Simulation summary

Task: estimate the HSE06 result for AsP$_{2}$SeY$_{4}$ (P2/m) (+0.75% biaxial strain parallel to (001)).
Answer: volume 23.6 Å³ per atom

Task: estimate the PET-OMat-S (machine-learned potential) result for Co$_{6}$Cu$_{3}$Nb$_{2}$Ta (Immm).
Answer: volume 12.5 Å³ per atom

Q: What does SCAN+rVV10 give for AgS$_{2}$Y (P$\bar{4}$2$_{1}$m)?
A: The mean electron mass is 0.46 electron masses.

Q: What does r2SCAN give for La2YGe (P4/mmm)?
A: The resistivity times mean free path, ρλ (in the basal plane) is 13.93 10⁻¹⁶ Ω m² and the resistivity times mean free path, ρλ (along c) is 13.31 10⁻¹⁶ Ω m².

Q: What does HSE06 give for Y2ZrInN (P4/mmm)?
A: The calculated band gap is 0.00 eV.

Task: estimate the HSE06 result for AlCuNiPd (I$\bar{4}$m2).
Answer: calculated band gap 0.00 eV

Task: estimate the rev-vdW-DF2 result for K2MgGeSe2S2 (C2).
Answer: energy of mixing from K2MgGeSe4 and K2MgGeS4 in the I-42m structure 6.057 meV/atom

Q: What does PBEsol give for InAl3P2Bi2 (Amm2)?
A: The calculated band gap is 0.00 eV.

Task: estimate the r2SCAN result for Ni2Ga2Pb (P-3m1).
Answer: density of states within about 0.2 eV of the Fermi level 0.260 states/eV per atom

Q: What does PET-OMat-S (machine-learned potential) give for GeSn (R$\bar{3}$m) (+1% biaxial strain parallel to (0001))?
A: The volume is 30.9 Å³ per atom.

Q: What does r2SCAN give for wurtzite cadmium selenide (P6$_{3}$mc) (-1.5% [11$\bar{2}$0] uniaxial strain)?
A: The lowest optical phonon at the zone centre (negative if imaginary) is 33.15 cm⁻¹.

Q: What does LAK give for Ta2NbMo3 (P4/mmm)?
A: The calculated band gap is 0.00 eV.

Q: What does HSE06 give for CaPd$_{2}$Zn$_{2}$ (I4/mmm)?
A: The lowest optical phonon at the zone centre (negative if imaginary) is 76.40 cm⁻¹.

Q: What does r2SCAN give for Al$_{2}$Ga$_{3}$Sc (P$\bar{3}$m1) (fixed YGa$_{3}$Al$_{2}$ cell)?
A: The density of states within about 0.2 eV of the Fermi level is 0.211 states/eV per atom, the Drude plasma energy (along c) is 3.508 eV and the resistivity times mean free path, ρλ (in the basal plane) is 19.71 10⁻¹⁶ Ω m².

Q: What does PBE0-1/3 give for uzonite (tetraarsenic pentasulfide)?
A: The calculated band gap is 3.77 eV.

Q: What does EV93 give for Be$_{2}$HgSe$_{4}$Zn (Cm)?
A: The hole mass (harmonic mean over directions) is 0.396 m_e.

Task: estimate the HSE06 result for Sn6SiO8 (F-43m) (at 10 GPa).
Answer: calculated smallest direct gap 1.629 eV

Q: What does LDA give for MgO$_{3}$Pt (Cmcm) (remark: doubtful)?
A: The hole mass (harmonic mean over directions) is 1.739 m_e.

Q: What does r2SCAN-L give for B$_{2}$Co$_{2}$Y (Fddd)?
A: The calculated band gap is 0.00 eV.

Task: estimate the PBEsol result for Ba2La2InGa3Al4 (I4mm).
Answer: elastic constant C33 39.83 GPa, elastic constant C44 18.72 GPa, Poisson's ratio (Hill average) 0.238, longitudinal speed of sound in a polycrystal 3.466 km/s, transverse speed of sound in a polycrystal 2.031 km/s and elastic Debye temperature 226.2 K

Task: estimate the r2SCAN result for Ca$_{4}$Ga$_{5}$O$_{13}$Sc (I$\bar{4}$).
Answer: highest zone-centre vibration of the computed cell 762.4 cm⁻¹

Task: estimate the PET-OMat-S (machine-learned potential) result for MoNi4 (I4/m).
Answer: volume 11.6 Å³ per atom
Experiment gives MoNi4 (I4/m) a volume of 11.66 Å³/atom (diffraction).

Task: estimate the HSE06 result for GeSiSn$_{2}$ (Cm) (remark: doubtful: it includes the strain energy of another functional's geometry).
Answer: energy of formation 0.30 eV per atom

Task: estimate the SCAN+rVV10 result for AuY (Cmcm).
Answer: density of states within about 0.2 eV of the Fermi level 0.687 states/eV per atom and mean Fermi velocity 3.913 10⁵ m/s